Simulation summary

1. KInSe₂ (C2/c): HSEsol calculated minimum direct band gap 2.50 eV [expt.: KInSe2 (C2/c): optical gap = 2.71 eV (at an unstated temperature, from a Tauc plot of absorption, on a film)]
2. scheelite SrWO₄ (I4₁/a), single point on the r2SCAN geometry: GLLB-SC calculated band gap 7.0 eV
3. cubic Cs₂AgInCl₆: r2SCAN+rVV10 cohesive energy E_coh 3.28 eV per atom
4. hexagonal Mn₃Ge: HSEsol lattice parameter a 5.656 Å, c 4.468 Å [expt.: a = 5.36, c = 4.32 Å (hexagonal DO19)]
5. AsSeI (P2₁/c): vdW-DF2 atomic volume 36 Å3/atom [expt.: volume = 30.09 Å³/atom (diffraction)]
6. Bi₃(TeO₆)(BO₃) (P6₃): SCAN atomic volume 14 Å3/atom [expt.: volume = 13.97 Å³/atom (293 K, diffraction)]
7. beta-SrCN₂: DFT-PBE atomic volume 18 Å3/atom [expt.: volume = 17.12 Å³/atom (293 K, diffraction)]
8. SiI₄ (Pa3̄): PBE0 lattice parameter a 12.978 Å [expt.: a = 11.9 Å (cubic, DI_1 type, single crystal)]
9. Mg₂GeSe₄ (Pnma): PBE0 calculated minimum direct band gap 3.30 eV [expt.: band gap = 2.02 eV (orthorhombic, single crystal)]
10. CsHoZnTe₃ (Cmcm): r2SCAN+D3 lattice parameter a 4.366 Å, lattice parameter b 16.806 Å, c 11.576 Å [expt.: a = 4.376, b = 16.721, c = 11.582 Å (153 K, X-ray diffraction, on the paper's own axes)]
11. chalcostibite CuSbS₂ (Pnma): rVV10 calculated band gap 0.7 eV [expt.: band gap = 1.5 eV]
12. InSb₂Se₄Br (C2/m): DFT-HSE06 calculated band gap 1.7 eV [expt.: band gap = 1.35 eV (UV-vis diffuse reflectance)]
13. Cs₅P₅Se₁₂ (P4̄): HSEsol lattice parameter a 13.969 Å, c 7.496 Å [expt.: a = 13.968, c = 7.546 Å (292 K, diffraction)]
14. cubic SiP₂O₇ (Pa3̄): vdW-DF3-opt2 E_f -2.4 eV per atom
15. rock-salt KF: DFT (LDA) (remark: without LO-TO splitting) highest optical phonon frequency at Γ 210 1/cm [expt.: highest zone-centre phonon = 185.8 cm⁻¹]
16. scheelite-type BaWO4 (I41/a): optB86b-vdW E_f -2.8 eV per atom [expt.: formation enthalpy = -407 kcal/mol, or -2.94 eV/atom (298 K)]
17. MgFe2O4 (Imma), on the r2SCAN+U structure: r2SCAN+U with independent particles and HSE06's gap, at long wavelengths refractive index 2.11, optical birefringence 0.0482 [expt.: MgFe2O4 (spinel, Fd-3m): refractive index = 2.38 (at 589 nm)]
18. C15 LuFe₂: DFT-r2SCAN m_spin(Lu) 0.47 μ_B, m_spin(Fe) 2.51 μ_B [expt.: ordered moment = 1.7 μB (C15 cubic Laves, for Fe, neutron diffraction)]
19. wolframite InTaO₄: DFT-PBE lattice parameter a 4.884 Å, lattice parameter b 5.877 Å, c 5.220 Å, β angle 91.35 degrees [expt.: a = 4.826, b = 5.775, c = 5.155 Å (wolframite, powder XRD, on the paper's own axes)]
20. cubic Laves phase ScCo₂: DFT-PBE m_spin(Co) 1.13 μ_B
21. perovskite PrScO₃: r2SCAN0 (remark: 4f levels left out) calculated band gap 7.3 eV [expt.: band gap = 4.74 eV]
22. ErPdBi (F-43m): OFR2 lattice parameter a 6.586 Å [expt.: a = 6.595 Å (300 K, powder X-ray diffraction)]
23. alpha-TeO₂: PBE+D3 E_f -1.0 eV per atom [expt.: formation enthalpy = -77.1 kcal/mol (298 K)]
24. LuAg2 (I4/mmm): PBE0 atomic volume 21 Å3/atom